First-principles data

At the HSE12 level, In4GeS3 [I4/mmm] (+2% uniaxial deformation along [100]) shows a mean density of states in a window of roughly ±0.2 eV centred on EF of 0.213 states/eV per atom, an E(ε) − E(0) of 2.334 meV atom⁻¹ and an axial stress under uniaxial loading (tensile positive) of 1.555 GPa. At the r²SCAN level, In2GaP3 [I-4m2] (-2.25% (001) biaxial strain) shows an E(ε) − E(0) of 8.658 meV atom⁻¹ and a ⟨σ∥⟩ (tension positive) of -2.635 GPa. According to r²SCAN, MgAgInAl [Cm] has a mean density of states in a window of roughly ±0.2 eV centred on EF of 0.254 states/eV per atom, a mean magnitude of the group velocity on the Fermi surface of 10.57 10⁵ m/s, an isotropically averaged Drude plasma energy of 6.323 eV and an orientationally averaged ρλ figure of merit of 14.36 10⁻¹⁶ Ω m². At the PBEsol+D3(BJ) level, La2Al2Se [C2/m] shows a mean density of states in a window of roughly ±0.4 eV centred on EF of 0.439 states/eV per atom. According to optB88-vdW, BaRh2GaAs [I4mm] (+0.5% biaxial strain in the (100) plane) has a mean atomic volume of 22.0 Å³ per atom. According to r²SCAN, wurtzite-kesterite Ag2ZnSnS4 (+1.5% (001) biaxial strain) has a lowest optical phonon frequency at Γ (imaginary shown as negative) of 36.16 cm⁻¹. According to LAK, GaAl3N4 [P-43m] (+1.5% biaxial strain in the (001) plane) has an E(ε) − E(0) of 4.328 meV atom⁻¹ and a ⟨σ∥⟩ (tension positive) of 4.345 GPa. At the LDA level, Ti3RhCo2 [P4/mmm] shows a mean density of states in a window of roughly ±0.2 eV centred on EF of 1.221 states/eV per atom and a max. atomic spin moment ms of 0.000 μ_B. According to PET-OMat-S (machine-learned potential), CuRhAl2 [P4/mmm] (remark: doubtful: the cell and its end members may not have kept one structure) has a ΔE_mix vs. Pm-3m RhAl and Pm-3m CuAl of -13.15 meV atom⁻¹. According to PBEsol, GeSiO4 [Cmmm] (+2% biaxial strain in the (001) plane) (remark: without LO-TO splitting) has a highest-frequency Γ mode without LO–TO splitting of 835 cm⁻¹. According to r2SCANh, fluorite-type MgF2 has a calculated band gap of 8.43 eV. Measurements on MgF2 (P42/mnm) find a band gap of 12.4 eV (reflectance). According to PBEsol, Na2AgTlCl6 [R3] has a C44 of 8.59 GPa, a Poisson's ratio (Hill) of 0.378, a speed of sound (longitudinal, polycrystalline) of 3.271 km s⁻¹, a speed of sound (shear waves, polycrystal) of 1.447 km s⁻¹ and a Debye temperature from elastic constants of 166.9 K.